Ni6ZnB3 [No. 36] was studied in r2SCAN, where its Drude plasma energy ħΩ_p equals 2.61 eV, its root-mean-square Fermi velocity equals 2.63 ×10⁵ m/s, its ρ_0λ product equals 20.3 ×10⁻¹⁶ Ω m², its minimum plasma frequency equals 1.94 eV, its maximum Drude plasma frequency equals 2.93 eV and its ρλ product along the best axis equals 16.7 ×10⁻¹⁶ Ω m².
Within r2SCAN, La2Co5Si4 [No. 69] is found to have a lanthanum 5d occupation number per atom of 2.3, a centroid of the occupied La 5d PDOS (E_F = 0) of -2.65 eV, a lanthanum 4f occupation number per atom of 0.2, a centroid of the occupied La 4f PDOS (E_F = 0) of -1.76 eV, a cobalt 3d occupation number per atom of 8.0 and a centroid of the occupied Co 3d PDOS (E_F = 0) of -2.05 eV.
Within r2SCAN, MnAlP [Pnma] is found to have a cell volume per atom of 13 Å³ per atom.
Ag2GeS3 [No. 14] was studied in r2SCAN, where its ⟨V_Bader⟩(Ag) equals 20.6 Å3, its ⟨V_Bader⟩(Ge) equals 13.2 Å3 and its ⟨V_Bader⟩(S) equals 26.3 Å3.
Cs6NiSi2S8 [No. 2] was studied in r2SCAN with spin–orbit coupling, where its valence-band spin-splitting energy equals 0.00 meV, its spin-splitting coefficient α_VB equals 0.00 eV Å, its conduction-electron spin splitting equals 0.00 meV and its CB spin-splitting coefficient α equals 0.00 eV Å.
Within r2SCAN, Ag3Sn [No. 187] is found to have a hyperbolic spectral bandwidth Δ(ħω) of 0.00 eV and a mean imaginary part of the interband dielectric function from 800 to 2500 nm of 22.
Rh2In5 [C2/m] was studied in r2SCAN, where its electric field gradient V_zz at Rh equals -1.20 ×10²¹ V/m² and its asymmetry parameter of the electric field gradient at Rh equals 0.79.
In the lab, Ba2OTe (P4/nmm) shows an optical gap of 3.0 eV (approximate value). In the lab, Ba2OTe (P4/nmm) shows an optical gap of 2.93 eV (for light polarised perpendicular to c, at an unstated temperature, by optical absorption, on a thin flake of a single crystal). Within HSE06, Ba2OTe [Cmcm] is found to have a calculated E_g^dir of 2.42 eV, a calculated SOC-corrected band gap of 2.31 eV and a calculated smallest same-k valence-to-conduction gap with SOC of 2.31 eV.
Within r2SCAN, Zr4CoCu [No. 124] is found to have an average QTAIM charge of Zr of 0.77 e, an average QTAIM charge of Co of -1.75 e and an average QTAIM charge of Cu of -1.32 e.
Within r2SCAN, Sc6RuPt5 [No. 65] is found to have a scandium 3d occupation number per atom of 1.8, a centroid of the occupied Sc 3d PDOS (E_F = 0) of -3.02 eV, a ruthenium 4d occupation number per atom of 7.6, a centroid of the occupied Ru 4d PDOS (E_F = 0) of -2.23 eV, a platinum 5d occupation number per atom of 9.0 and a centroid of the occupied Pt 5d PDOS (E_F = 0) of -3.94 eV.
La2CuSi3 [Fmmm] was studied in r2SCAN, where its nearest-neighbour bond length d(Cu–Si) equals 2.31 angstrom and its nearest-neighbour bond length d(La–Si) equals 3.23 angstrom.
Ti5C4N [No. 166] was studied in r2SCAN, where its electric field gradient V_zz at N equals -0.58 ×10²¹ V/m², its asymmetry parameter of the electric field gradient at N equals 0.00, its absolute value of the nuclear quadrupole coupling constant of nitrogen equals 0.286 MHz and its highest-frequency N NQR line equals 0.215 MHz.
Y3Mg2Au3In [No. 38] was studied in r2SCAN, where its cell volume per atom equals 23 Å³ per atom.
Within r2SCAN+rVV10 shifted to the HSE06 gap, C20H28CuNa2O26 [No. 12] is found to have a refractive index n at 25° from [100] (λ = 589 nm) of 1.44, a refractive index at 589 nm at 38° to the c axis of 1.71 and a b-axis refractive index at 589 nm of 1.74.
Ti2NbPtN [No. 123] was studied in r2SCAN, where its Ti-site μ_spin magnitude (incl. SOC) equals 0.23 μ_B, its Nb-site μ_spin magnitude (incl. SOC) equals 0.17 μ_B and its net spin moment μ_S from a spin-orbit calculation equals 1.08 μB per formula unit.
The Mössbauer hyperfine parameters of 119Sn in RaSnS3 [No. 62] was studied in r2SCAN+rVV10, where its Sn Mössbauer isomer shift with respect to CaSnO3 or SnO2 equals 1.16 mm/s, its nuclear quadrupole splitting of Sn equals 0.80 mm/s, its electric field gradient V_zz at Sn equals -9.36 ×10²¹ V/m² and its asymmetry parameter of the electric field gradient at Sn equals 0.45.